Calculated properties

According to HSEsol, the (110) surface of Sc3Pd2Zn (P4/mmm) (7.0 Å film) (remark: doubtful: it includes the strain energy of another functional's geometry) has a surface energy of 1.4 J/m^2.
At the DFT (r2SCAN) level, Zr_Nb (site 1 of 2) in TiNb2Hf4C7 (Imm2, No. 44) (1 in 4) shows an a of 3.231 Å, a unit cell dimension b of 4.573 Å, a lattice parameter c of 22.60 Å, an average distance from the dopant site to its 6 nearest neighbors of 2.313 Å and a change in cell volume per atom of 1.079 %.
At the DFT (LDA) level, the (11-20) surface of delafossite PdCoO2 (R-3m) (4.2 Å film) shows a density of states within about 0.2 eV of the Fermi energy of 0.910 states/eV per atom, a near-E_F spin polarization of -43.10 % and a highest spin moment of any atom of 1.475 Bohr magnetons.
At the HSE12 level, a (100) slab of Pb2SeTe (Pmmn, No. 59) (8.8 Å film) shows a calculated minimum direct band gap of 1.462 eV. When bulk PbSe0.5Te0.5 (alloy, Fm-3m) is measured, the band gap is 0.3 eV (300 K, optical gap).
At the PET-MAD-S 1.6 (machine-learned potential) level, Cd2SeTe (P4/nmm) shows a volume of 26 Å3/atom.
At the DFT (r2SCAN) level, Co_Ag in AlAgS2 (P3m1, No. 156) (1 in 9) shows a net μ_spin per cell of 2 Bohr magnetons and a highest spin moment of any atom of 1.853 Bohr magnetons.
At the r2SCAN50 level, Zn7MgSSe7 (Cm, No. 8) shows a calculated largest energy gap near the Fermi level of 5.127 eV and a calculated occupied-unoccupied gap of 5.127 eV.
According to SevenNet-l3i5 (machine-learned potential), Ca substituting for Co in hcp Co (P63/mmc) (1 in 36) has a substitutional energy of 1.6 eV.